Formula  Symmetry  System  observed  Method  Result
SnGeTe2  -  sheet, +4% biaxial strain in its plane  -  GGA-PBEsol  hole effective mass (harmonic mean over directions) 0.249 m_e; total energy per atom referenced to zero strain 24.47 meV per atom; mean in-plane 2D stress (positive = tensile) 1.865 N/m
GePdPtSi  Pm, No. 6  -  -  GGA-PBE  theoretical density 10.44 g/cm³; avg. NN distance rNN 2.464 angstrom; lattice parameter a 5.714 angstrom; cell length b 3.633 angstrom; length of lattice vector c 6.164 angstrom; lattice angle β of the conventional cell 90.49 deg
In3Ga5N4As4  P3m1  +1.5% uniaxial strain along [1-100]  -  PET-MAD-S 1.6 (machine-learned potential)  total energy per atom referenced to zero strain 0.972 meV per atom; longitudinal stress in uniaxial tension (+) or compression (−) 1.127 GPa
InN₄Sc₂Y  I4̄m2, No. 119  (001) plane strained biaxially by -2%  -  GGA-PBE  volume per atom 12 Å3/atom
GeHfO₈TiZr  I4̄, No. 82  uniaxial strain ∥ [001]: +1.5%  -  GGA-PBEsol  total energy per atom referenced to zero strain 1.830 meV per atom; longitudinal stress in uniaxial tension (+) or compression (−) 3.948 GPa
Hf2Au  I4/mmm  +1.5% biaxial strain in the (001) plane  unstrained Hf2Au (I4/mmm): a = 3.231, c = 11.606 Å (X-ray powder diffraction)  GGA-PBEsol  lattice parameter a 3.257 angstrom; length of lattice vector c 11.32 angstrom; theoretical density 15.31 g/cm³; avg. NN distance rNN 2.943 angstrom; distance from gold to the closest atom in its first coordination shell 2.943 angstrom; largest Au–ligand distance in the first coordination shell 3.257 angstrom
NaLaRu2O6  P4/mmm  -  -  GGA-PBE  volume per atom 12 Å3/atom
gallium monoselenide (GaSe)  I4/mcm, No. 140  -  GaSe (P63/mmc): volume 24.24 Å³/atom (diffraction)  GGA-PBEsol  volume per atom 22 Å3/atom
C₃NbSi₂  P3m1, No. 156  (112̄0) plane strained biaxially by -3.6%  -  PET-OMat-S (machine-learned potential)  volume per atom 11 Å3/atom
Zr2AlS3  P-3m1  at 0.5 GPa  -  PBE+rVV10L  near-Fermi-level density of states (DOS, window half-width ≈ 0.2 eV) 0.335 states/eV per atom
ordered Ga₀.₅In₀.₅N  Cm, No. 8  -  Ga0.5In0.5N (alloy, wurtzite, P63mc): band gap 1.75 eV (film, 295 K, optical absorption)  HSE06@PBE  computed minimum direct band gap 1.288 eV
ordered Mg₀.₅Cd₀.₅Cl₂  -  2D sheet, uniaxial strain εyy = +1%, y in-plane and ⊥ shortest lattice vector  -  GGA-PBEsol  electron affinity χ 3.6 eV
MoO₉W₂  Cmmm, No. 65  -  -  GGA-PBEsol  lattice parameter a 7.407 angstrom; cell length b 12.80 angstrom; length of lattice vector c 3.803 angstrom; theoretical density 5.598 g/cm³; avg. NN distance rNN 1.901 angstrom; distance from tungsten to the closest atom in its first coordination shell 1.901 angstrom
ordered Sn₀.₅Ge₀.₅  Pmma, No. 51  -  -  LAK  volume per atom 31 Å3/atom
platinum disulphide (PtS₂)  -  2D sheet  -  GGA-PBE  electron affinity χ 4.6 eV
BiSbTe₃  -  2D sheet  -  GGA-PBE  computed band gap 0.8 eV